First-principles data

HSE06 hybrid DFT predicts that copper peroxide (Immm, orthorhombic) has a DOS within ~0.2 eV of E_F of 0.209 states/eV per atom, a spin polarization near E_F of -100 % and a largest single-site spin moment (m_max) of 0.334 μB.
DFT (PBEsol) gives C54 titanium digermanide (Fddd, orthorhombic) ((100)-plane biaxial strain: +1%) a DOS within ~0.2 eV of E_F of 0.375 states/eV per atom, an E_strain of 3.006 meV/atom and an average in-plane stress (tensile positive) of 2.903 GPa.
r2SCAN meta-GGA gives Fe7Al2 (P-3m1) a DOS within ~0.2 eV of E_F of 0.495 states/eV per atom, a spin polarization near E_F of -40.36 % and a largest single-site spin moment (m_max) of 2.663 μB.
DFT (PBEsol) gives scandium digermanide (Cmcm, orthorhombic) (under uniaxial strain of +3.6% in the [001] direction) a DOS within ~0.2 eV of E_F of 0.377 states/eV per atom, an E_strain of 11.15 meV/atom and a uniaxial stress (+ tensile, − compressive) of 5.441 GPa.
AM05+SOC predicts that ZrAgCu (P6̄m2, hexagonal) has a DOS within ~0.2 eV of E_F of 0.662 states/eV per atom and an average electron speed at the Fermi level of 4.611 10⁵ m/s.
r2SCAN meta-GGA predicts that Pt₂Ni₂CuRu₃ (Fmmm, orthorhombic) ((001)-plane biaxial strain: -1%) has a DOS within ~0.2 eV of E_F of 1.406 states/eV per atom, an E_strain of 2.419 meV/atom and an average in-plane stress (tensile positive) of -3.300 GPa.
r2SCAN meta-GGA predicts that MoZn₃ (Pmm2, orthorhombic) (using the MoPd₃ cell parameters) has a DOS within ~0.2 eV of E_F of 0.350 states/eV per atom, an average electron speed at the Fermi level of 4.336 10⁵ m/s, an isotropically averaged Drude plasma energy of 3.750 eV and a bulk resistivity × MFP, directional mean of 17.93 10⁻¹⁶ Ω m².
SCAN predicts that Y₂Sc₂CAs₂ (I4/mmm, tetragonal) has a DOS within ~0.2 eV of E_F of 0.819 states/eV per atom.
HSE06 hybrid DFT gives AgSn₂ (R3̄m, rhombohedral) a DOS within ~0.2 eV of E_F of 0.372 states/eV per atom and an average electron speed at the Fermi level of 10.62 10⁵ m/s.
HSE06 hybrid DFT gives ordered YAs₀.₇₅Sb₀.₂₅ (Cmmm, orthorhombic) a DOS within ~0.2 eV of E_F of 0.072 states/eV per atom.
HSE06 hybrid DFT gives Mg₄LaY (F4̄3m, cubic) a DOS within ~0.2 eV of E_F of 0.758 states/eV per atom.
LAK gives SrTiPt₂Ga (I4̄m2, tetragonal) ((001)-plane biaxial strain: -1%) a DOS within ~0.2 eV of E_F of 0.897 states/eV per atom, an E_strain of 1.891 meV/atom and an average in-plane stress (tensile positive) of -1.465 GPa.
r2SCAN meta-GGA predicts that HgSnAsSb (R3m, rhombohedral) has a DOS within ~0.2 eV of E_F of 0.080 states/eV per atom.
AM05 predicts that Hf3TaCN3 (Pm-3m) has a DOS within ~0.2 eV of E_F of 0.290 states/eV per atom.
r2SCAN meta-GGA gives orthorhombic tungsten monoboride (under uniaxial strain of -2.4% in the [010] direction) a DOS within ~0.2 eV of E_F of 0.359 states/eV per atom, an average electron speed at the Fermi level of 7.162 10⁵ m/s, an E_strain of 8.367 meV/atom and a uniaxial stress (+ tensile, − compressive) of -11.21 GPa.
r2SCAN meta-GGA predicts that Ti₂Ag (I4/mmm, tetragonal) (under uniaxial strain of +2% in the [100] direction) has a DOS within ~0.2 eV of E_F of 0.507 states/eV per atom, an average electron speed at the Fermi level of 4.020 10⁵ m/s, an E_strain of 2.262 meV/atom and a uniaxial stress (+ tensile, − compressive) of 2.401 GPa.
mBEEF gives TaIrRhNi (Pmmm) (on the lattice of HfIrRhNi) a DOS within ~0.2 eV of E_F of 0.413 states/eV per atom, an average electron speed at the Fermi level of 3.993 10⁵ m/s, a spin polarization near E_F of -35.93 % and a largest single-site spin moment (m_max) of 0.498 μB.
TM gives Sc₂S (P3̄m1, trigonal) ([11̄00] axis strained by +3.6%, remaining dimensions unchanged) a DOS within ~0.2 eV of E_F of 1.061 states/eV per atom and an average electron speed at the Fermi level of 2.226 10⁵ m/s.
PBEsol+SOC gives PtIr₂Cu₃ (P6̄m2, hexagonal) a DOS within ~0.2 eV of E_F of 1.005 states/eV per atom.
BEEF-vdW gives hcp nickel a DOS within ~0.2 eV of E_F of 2.115 states/eV per atom, a spin polarization near E_F of -84.51 % and a largest single-site spin moment (m_max) of 0.624 μB. In the lab, Ni (Fm-3m) shows an ordered moment of 0.6 μB (for Ni, reduced to saturation at 0 K).
r2SCAN+rVV10 predicts that NiSe2 (P-3m1) (+2.4% biaxial strain in the (0001) plane, other dimensions held) has a DOS within ~0.2 eV of E_F of 0.456 states/eV per atom, an average electron speed at the Fermi level of 4.685 10⁵ m/s, an E_strain of 14.80 meV/atom and an average in-plane stress (tensile positive) of 5.182 GPa.
HSE06 hybrid DFT predicts that Ta₃HfC₄ (Pmmm, orthorhombic) (using the Ta₃TiC₄ cell parameters) has a DOS within ~0.2 eV of E_F of 0.250 states/eV per atom.
r2SCAN meta-GGA predicts that ScNb₂Si (P4/mmm, tetragonal) has a DOS within ~0.2 eV of E_F of 0.778 states/eV per atom, an isotropically averaged Drude plasma energy of 4.588 eV, an unscreened plasma energy in the basal plane of 4.902 eV, an intraband plasma frequency ω_p (E ∥ c) of 3.884 eV, a bulk resistivity × MFP, directional mean of 10.50 10⁻¹⁶ Ω m² and an in-plane ρλ product of 9.338 10⁻¹⁶ Ω m².
HSE06 hybrid DFT predicts that CoIn₂ (I4/mcm, tetragonal) (remark: doubtful) has a DOS within ~0.2 eV of E_F of 0.439 states/eV per atom, a polycrystalline shear modulus in the Voigt-Reuss-Hill approximation of 48.01 GPa, a polycrystalline Young's modulus (Hill) of 124.7 GPa, an elastic stiffness constant C11 of 164.7 GPa, an elastic stiffness constant C12 of 67.89 GPa and an elastic stiffness constant C13 of 56.86 GPa.
DFT-LDA predicts that 1T-titanium diselenide (applied [11̄00]–[0001] shear of +1.5%) has a DOS within ~0.2 eV of E_F of 0.341 states/eV per atom and an average electron speed at the Fermi level of 3.643 10⁵ m/s.
r2SCAN meta-GGA gives HfTaNbC₃ (Imm2, orthorhombic) ([100] axis strained by -1.5%, remaining dimensions unchanged) a DOS within ~0.2 eV of E_F of 0.281 states/eV per atom, an E_strain of 4.882 meV/atom and a uniaxial stress (+ tensile, − compressive) of -9.159 GPa.
DFT-LDA predicts that TaNiRhZn (I4̄m2, tetragonal) has a DOS within ~0.2 eV of E_F of 0.518 states/eV per atom and an average electron speed at the Fermi level of 1.834 10⁵ m/s.
HISS predicts that ZrTiGe (P6̄2m, hexagonal) has a DOS within ~0.2 eV of E_F of 0.412 states/eV per atom.
DFT-LDA gives ordered Sn₀.₃₇₅Ge₀.₂₅Si₀.₃₇₅ (P3m1, trigonal) (at 0.5 GPa) a DOS within ~0.2 eV of E_F of 0.183 states/eV per atom.
OFR2 predicts that Sr2Mg2Pt2Si3Ge (C2) (remark: doubtful) has a DOS within ~0.2 eV of E_F of 0.370 states/eV per atom.
r2SCAN+SOC predicts that LaYPd₂ (Fm3̄m, cubic) has a DOS within ~0.2 eV of E_F of 0.638 states/eV per atom and an average electron speed at the Fermi level of 6.001 10⁵ m/s.
HSE06 hybrid DFT gives Mn₂Fe₂HfZrSi₄ (C222, orthorhombic) (applied [010]–[001] shear of +5.4%) a DOS within ~0.2 eV of E_F of 0.283 states/eV per atom, a spin polarization near E_F of -15.19 %, a largest single-site spin moment (m_max) of 3.583 μB, an E_strain of 12.47 meV/atom and a shear stress τ of 4.913 GPa.